Simulation summary

HSE03 gives orthorhombic Nb2O5 in Cmmm a theoretical smallest direct gap of 3.327 eV. In the lab, Nb2O5 (orthorhombic, Pbam) shows a band gap of 3.5 eV. PBEsol gives 27R-SiC in R3m (+2% biaxial strain in the (0001) plane) a theoretical smallest direct gap of 3.024 eV. Experiment gives unstrained SiC (3C, F-43m) a smallest direct gap of 6.0 eV (298 K). LDA predicts that CSi2N4 in P21/m has a theoretical smallest direct gap of 2.418 eV. PBE0 gives a 2D form of PbO (+1.5% biaxial strain in its plane) a theoretical smallest direct gap of 3.993 eV. PBE gives orthorhombic CrYO3 in Pnma (spins alternating (110) planes) a theoretical smallest direct gap of 1.499 eV. HSE06@PBE gives orthorhombic SnGeSi2O8 in Imm2 a theoretical smallest direct gap of 4.641 eV. GW (G₀W₀@PBEsol) predicts that cubic ZrO2 in Fm-3m has a theoretical smallest direct gap of 5.116 eV. Experiment gives ZrO2 (monoclinic, P21/c) a smallest direct gap of 5.3 eV (electron energy loss spectroscopy). r²SCAN+rVV10 gives lonsdaleite (C) in P63/mmc a theoretical smallest direct gap of 5.181 eV. Experimentally, C (diamond, Fd-3m) has a smallest direct gap of 7.4 eV (298 K). PBEsol predicts that CaMg2AsBi in P3m1 has a theoretical smallest direct gap of 0.558 eV. HSE06@PBE gives orthorhombic Zr3HfO8 in Amm2 (+1.5% biaxial strain in the (001) plane, other dimensions held) a theoretical smallest direct gap of 6.038 eV. r²SCANh predicts that rhombohedral AlNi2Ti2P in R3m has a theoretical smallest direct gap of 0.883 eV. GW (G₀W₀@LDA) gives tetragonal TiSrO3 in P4mm (+1.6% biaxial strain in the (001) plane) a theoretical smallest direct gap of 3.679 eV. As measured, unstrained TiSrO3 (cubic perovskite, Pm-3m) has a smallest direct gap of 3.75 eV (Γ-Γ). r2SCAN predicts that orthorhombic Ti2InTlS6 in Pmm2 (on the lattice of TlGaTi2S6) has a theoretical smallest direct gap of 0.395 eV. PBE predicts that FeNbSb half-Heusler has a theoretical smallest direct gap of 1.163 eV. GW (G₀W₀@PBE) predicts that rhombohedral GaAlF6 in R-3 (+2.25% biaxial strain in the (0001) plane) has a theoretical smallest direct gap of 10.05 eV. revPBE gives cubic SnK4S4 in P-43m a theoretical smallest direct gap of 1.944 eV.